- YCuInAl<sub>4</sub> [P4/mmm]: r2SCAN meta-GGA heat of formation -0.3 eV/atom
- Te<sub>2</sub>Se [P6<sub>3</sub>mc], at 1.5 GPa: r²SCAN+D3(BJ) theoretical lowest direct bandgap 0.585 eV
- MgCu<sub>2</sub>B<sub>2</sub> [I4/mmm]: r2SCAN meta-GGA heat of formation 0.1 eV/atom
- Bi<sub>2</sub>O<sub>2</sub>Se [I4/mmm], +1% uniaxial strain along [100], other dimensions held: GAM E<sub>strain</sub> 0.639 meV/atom, longitudinal stress in uniaxial tension (+) or compression (−) 1.295 GPa
- Hf<sub>2</sub>RuCu [Fm-3m], -1.6% uniaxial strain along [110]: HSE06 hybrid DFT lowest zone-center optical phonon frequency (negative if imaginary) 118.3 cm⁻¹
- ordered MnIn<sub>0.5</sub>Ga<sub>0.5</sub> [P4/mmm]: AM05 (remark: doubtful: it includes the strain energy of another functional's geometry) heat of formation 0.1 eV/atom
- SrTe [P6<sub>3</sub>/mmc], at 1.5 GPa: HSE06 hybrid DFT theoretical VBM–CBM gap 2.5 eV [measured: SrTe (Fm-3m) at ambient pressure: smallest direct gap 3.6 eV (optical spectroscopy)]
- SrRu2S4O2 [C2], -1% biaxial strain in the (001) plane: MS1 density of states N(E) averaged over approximately E<sub>F</sub> ± 0.2 eV 0.507 states/eV per atom
- Ag<sub>2</sub>In [Immm]: PBEsol+D3(BJ) (remark: doubtful) average Fermi velocity 11.95 10⁵ m/s
- Ba4CoCuO6 [C2/m]: HISS volume 17 Å3/atom
- ω-Ti, +0.75% uniaxial strain along [0001]: HSEsol lowest zone-center optical phonon frequency (negative if imaginary) 140.5 cm⁻¹
- YAg2In4 [P4/mmm], on the lattice of ScAg2In4: DFT-LDA density of states N(E) averaged over approximately E<sub>F</sub> ± 0.2 eV 0.352 states/eV per atom
- MgCd2S2Te [P3m1]: GGA-PBEsol volume 27 Å3/atom
- Ti<sub>6</sub>Zn<sub>2</sub>AlIn<sub>3</sub> [I4mm]: WC density of states N(E) averaged over approximately E<sub>F</sub> ± 0.4 eV 0.930 states/eV per atom
- Y<sub>2</sub>TeSeH<sub>2</sub> [P-6m2]: MS2 (remark: doubtful: it includes the strain energy of another functional's geometry) heat of formation -1.5 eV/atom
- Zr<sub>3</sub>N<sub>2</sub>O<sub>3</sub> [Cmcm]: GGA-PBEsol theoretical lowest direct bandgap 2.916 eV